Formula, Symmetry, System, Method, Result, measured
wurtzite CuCl, P63mc, -1.6% uniaxial strain along [1-100], LDA, electron effective mass 0.18 m0, unstrained CuCl (F-43m): electron mass 0.5 m_e (quoted handbook value)
Hf2Au, I4/mmm, -, SCAN, electronic density of states near the Fermi level (within about 0.2 eV) 0.332 states/eV per atom; average Fermi velocity 5.305 10⁵ m/s, -
IrPt3Si4 (iridium platinum silicide), Pm, -, PET-MAD-S 1.6 (machine-learned potential), min. optical phonon freq. at Γ (imag. as negative) 35.18 cm-1, -
LiAg3Cl4 (lithium silver chloride), P-43m, biaxially strained by -2% in the (001) plane, PBE+D3, calculated minimum direct band gap 1.922 eV, -